Simulation summary

DFT-HSE06 gives BrCl₅Fr₂Mn₂ (Amm2) (ε_[100] = +1.6%, uniaxial) (remark: not the ground state) an average volume per atom of 32.3 Å³/atom.

DFT-HSE06 predicts that MoPt₄W (P4/mmm) (ε_[001] = +2.4%, uniaxial) has an average volume per atom of 15.2 Å³/atom.

vdW-DF-cx predicts that GaSiZr₆ (P6̄m2) has an average volume per atom of 19.7 Å³/atom.

PET-OMat-S+D3(BJ) (machine-learned potential) gives CuGa₂LiS₂Se₂ (C2) (-1.2% equibiaxial strain in (010)) an average volume per atom of 20.2 Å³/atom.

DFT-r2SCAN gives Cd₂Ir₃Zr₂ (R3̄m) an average volume per atom of 18.9 Å³/atom.

PET-MAD-S 1.6 (machine-learned potential) predicts that SnGe6Si (P3m1) (at 0.5 GPa) has an average volume per atom of 23.9 Å³/atom.

DFT-PBEsol gives Pb₃S₂SnTe₂ (P3m1) (6 GPa) an average volume per atom of 25.9 Å³/atom.

DFT-r2SCAN gives AlCMoTa (P6̄m2) an average volume per atom of 13.8 Å³/atom.

SOGGA11 gives GeSiTa₂Y₂ (P4mm) an average volume per atom of 21.7 Å³/atom.

DFT-HSE06 predicts that A15 AuTa₃ has an average volume per atom of 17.7 Å³/atom. In experiments on it, the volume is 17.78 Å³/atom (diffraction).

DFT-r2SCAN predicts that CaGeIn4O8 (R3m) has an average volume per atom of 13.9 Å³/atom.

DFT-PBEsol gives Ag₂AlTi (Fm3̄m) an average volume per atom of 16.1 Å³/atom.

PET-MAD-S 1.6 (machine-learned potential) predicts that AsBa₄BiPb₂Sb₂ (Pm) has an average volume per atom of 41.2 Å³/atom.

DFT-PBEsol gives Rh₂SiSn₃ (Fmm2) an average volume per atom of 18.0 Å³/atom.

PET-OMat-S (machine-learned potential) predicts that CoMn₃Ni₂ (Pmmm) (remark: not the ground state) has an average volume per atom of 10.8 Å³/atom.

r2SCAN+rVV10 predicts that GeSbTe₃ (R3m) has an average volume per atom of 30.2 Å³/atom.

DFT-HSE06 predicts that Al₄Ta (I4/m) has an average volume per atom of 16.2 Å³/atom.

DFT-PBEsol gives BaMg₂S₃SeSr (Pmm2) an average volume per atom of 24.5 Å³/atom.

HSE12s predicts that Ba₂Bi₂O₂S₃ (C2/m) has an average volume per atom of 24.8 Å³/atom.

DFT-HSE06 predicts that TiIrNiZn (I-4m2) has an average volume per atom of 13.3 Å³/atom.

DFT-HSE06 predicts that Be2SbN3 (Cmc21) (at 10 GPa) has an average volume per atom of 9.1 Å³/atom.

HSE06+D3 gives BrI₃Mg₂ (Pm) (ε_[010] = -3%, uniaxial) an average volume per atom of 32.9 Å³/atom.

PET-OMat-S (machine-learned potential) gives Mo₃N₄Ti₃ (P4mm) an average volume per atom of 11.1 Å³/atom.

DFT-r2SCAN predicts that Ge₂MgSrZn₂ (P3̄m1) has an average volume per atom of 20.8 Å³/atom.